DFT results

crystal & symmetry & system & experiment & theory & volume [Å³/atom] \\
\hline
NbHfN2 & P4/mmm & - & - & PBEsol & 11 \\
rutile-type SiO2 & - & at 8 GPa & SiO2 (P42/mnm) at ambient pressure: volume = 7.75 Å³/atom (diffraction) & BKS (force field) & 7 \\
NbScO4 & P21 & - & - & PBEsol & 11 \\
Sr2N & R-3m & +1.6% uniaxial strain along [0001] & - & PBEsol & 29 \\